{"formula": "Sr2SnS4", "sg": "#40", "case": "biaxial ε_∥ = -1.2%, (010) plane", "xc": "MACE-MPA-0 (machine-learned potential)", "cell volume per atom [Å^3/atom]": 27, "lab value": "unstrained Sr2SnS4 (Ama2): volume = 26.61 Å³/atom (diffraction)"}